Computed values

SCAN+rVV10 run on orthorhombic WTiO4 in Imm2, #44 finished: electronic DOS in a window of about ±0.2 eV centered on the Fermi energy = 0.280 states/eV per atom
r2SCAN run on tetragonal Ni4PdPt3 in I4/mmm, #139 finished: electronic DOS in a window of about ±0.2 eV centered on the Fermi energy = 0.976 states/eV per atom, spin polarisation in the vicinity of the Fermi level = -62.98 %, maximum spin magnetic moment on a single atom = 0.955 μ_B
LDA (VWN) run on tetragonal VAu4 in I4/mmm, #139, under biaxial strain of +3% in the (001) plane, other dimensions fixed finished: electronic DOS in a window of about ±0.2 eV centered on the Fermi energy = 0.709 states/eV per atom
HSE06 run on monoclinic InAlGa2N3As in Pm, #6 finished: electronic DOS in a window of about ±0.2 eV centered on the Fermi energy = 0.045 states/eV per atom
LDA run on cubic Ca3AlO in Pm-3m, #221, under uniaxial strain of -1% in the [110] direction finished: electronic DOS in a window of about ±0.2 eV centered on the Fermi energy = 0.739 states/eV per atom
HSE06 run on orthorhombic ordered Ba0.5Sr1.5CoPdN in Fmmm, #69 finished: electronic DOS in a window of about ±0.2 eV centered on the Fermi energy = 0.318 states/eV per atom
MVS run on Pb3GeSn2 in P3m1 finished: electronic DOS in a window of about ±0.2 eV centered on the Fermi energy = 0.084 states/eV per atom
LAK run on orthorhombic Pb3C2Ge in Imm2, #44 finished: electronic DOS in a window of about ±0.2 eV centered on the Fermi energy = 0.156 states/eV per atom
HSE06 run on TaNb4VC3 in P3m1 (remark: doubtful) finished: electronic DOS in a window of about ±0.2 eV centered on the Fermi energy = 0.216 states/eV per atom
LDA run on Rh5Zn in P4/mmm, +2.4% biaxial strain in the (001) plane, other dimensions held finished: electronic DOS in a window of about ±0.2 eV centered on the Fermi energy = 1.307 states/eV per atom, strain energy per atom = 27.23 meV atom⁻¹, ⟨σ∥⟩ (tension positive) = 12.76 GPa
HSE06 run on Ti2N in R-3m, on the lattice of Hf2N finished: electronic DOS in a window of about ±0.2 eV centered on the Fermi energy = 0.611 states/eV per atom, average vF = 4.030 10⁵ m/s
r2SCAN run on A15 Nb3Ge in Pm-3n, -1.5% uniaxial strain along [001] finished: electronic DOS in a window of about ±0.2 eV centered on the Fermi energy = 1.231 states/eV per atom, strain energy per atom = -0.093 meV atom⁻¹, applied uniaxial stress (σ > 0 for tension) = -2.765 GPa
LDA (VWN) run on tetragonal In4LaCd in P4/mmm, #123 finished: electronic DOS in a window of about ±0.2 eV centered on the Fermi energy = 0.593 states/eV per atom
BLYP run on face-centered tetragonal indium, +2% [001] uniaxial strain, lateral dimensions fixed finished: electronic DOS in a window of about ±0.2 eV centered on the Fermi energy = 0.576 states/eV per atom, average vF = 11.41 10⁵ m/s, orientationally averaged unscreened plasma frequency = 8.382 eV, unscreened plasma energy in the basal plane = 8.462 eV, Drude plasma energy ħω_p along the c axis = 8.220 eV, product of resistivity and electron mean free path, averaged over directions = 9.092 10⁻¹⁶ Ω m²; vs expt.: unstrained In (I4/mmm): plasma energy = 10.9 eV (unrestricted Drude plus two-Lorentz fit)
rVV10 run on tetragonal LaPtIn3 in I4mm, #107 finished: electronic DOS in a window of about ±0.2 eV centered on the Fermi energy = 0.516 states/eV per atom
r2SCAN+SOC run on SrPtCuZn in R3m finished: electronic DOS in a window of about ±0.2 eV centered on the Fermi energy = 0.368 states/eV per atom, average vF = 6.256 10⁵ m/s
PBEsol run on ScPt2Al3 in P6/mmm, on the lattice of YPt2Al3 finished: electronic DOS in a window of about ±0.2 eV centered on the Fermi energy = 0.456 states/eV per atom, orientationally averaged unscreened plasma frequency = 4.839 eV, unscreened plasma energy in the basal plane = 4.449 eV, Drude plasma energy ħω_p along the c axis = 5.539 eV, product of resistivity and electron mean free path, averaged over directions = 13.75 10⁻¹⁶ Ω m², in-plane ρ0 × λ (⊥ c) = 13.76 10⁻¹⁶ Ω m²
r2SCAN+D3(BJ) run on tetragonal Zn4Si in I-42m, #121 finished: electronic DOS in a window of about ±0.2 eV centered on the Fermi energy = 0.276 states/eV per atom
HSE06 run on Nb5Ga in P2/m, +1.5% uniaxial strain along [100] finished: electronic DOS in a window of about ±0.2 eV centered on the Fermi energy = 0.716 states/eV per atom
PBEsol+SOC run on trigonal Hf3VC2Si2 in P3m1, #156 finished: electronic DOS in a window of about ±0.2 eV centered on the Fermi energy = 0.485 states/eV per atom, maximum spin magnetic moment on a single atom = 0.332 μ_B, maximum absolute local orbital moment = 0.002 μ_B
SCAN run on tetragonal La2LuSnN in P4/mmm, #123 finished: electronic DOS in a window of about ±0.2 eV centered on the Fermi energy = 0.767 states/eV per atom
PBEsol run on tetragonal Pt2Pd3 in I4/mmm, #139, under biaxial strain of +1.5% in the (110) plane, other dimensions fixed finished: electronic DOS in a window of about ±0.2 eV centered on the Fermi energy = 1.984 states/eV per atom, strain energy per atom = 10.02 meV atom⁻¹, ⟨σ∥⟩ (tension positive) = 6.824 GPa
PBEsol run on trigonal Si5C in P3m1, #156, (0001) in-plane biaxial strain of -1.6% finished: electronic DOS in a window of about ±0.2 eV centered on the Fermi energy = 0.170 states/eV per atom, strain energy per atom = 4.937 meV atom⁻¹, ⟨σ∥⟩ (tension positive) = -3.004 GPa
r2SCAN run on orthorhombic Y2Si in Cmcm, #63 finished: electronic DOS in a window of about ±0.2 eV centered on the Fermi energy = 0.400 states/eV per atom, orientationally averaged unscreened plasma frequency = 1.765 eV, product of resistivity and electron mean free path, averaged over directions = 57.25 10⁻¹⁶ Ω m²